When HgCd2Te3 (Cc) is calculated with Boltzmann equation in r2SCAN+rVV10, the κL anisotropy (max/min) at 300 K from the r²SCAN phonon BTE is 1.18, the lattice thermal conductivity along the least conductive direction at 300 K (BTE, r2SCAN) is 0.80 W/(m K), the ⟨Γ/ω⟩ (phonon BTE, r2SCAN, 300 K) is 5.03 % and the BTE-calculated mean phonon thermal conductivity κph at 300 K using the r²SCAN functional is 0.88 W/(m K).
We ran strained cells' levels (r2SCAN, without spin-orbit coupling) on cubic intermetallic NbCoSn (F-43m) and found that its deformation potential constant for holes is 1.3 eV.
When tetragonal Cu₂MgSiTe₄ (I-42m) is calculated with DFT-r2SCAN, the density is 5.15 g cm⁻³, the energy relative to the most stable decomposition products is 24 meV per atom and the cohesive energy is 3.25 eV atom⁻¹.
We ran DFT-PBEsol on orthorhombic intermetallic DyCoSn (Pnma) and found that its mean atomic volume is 19 Å3/atom. Experimentally, it has a volume of 20.26 Å³/atom (diffraction).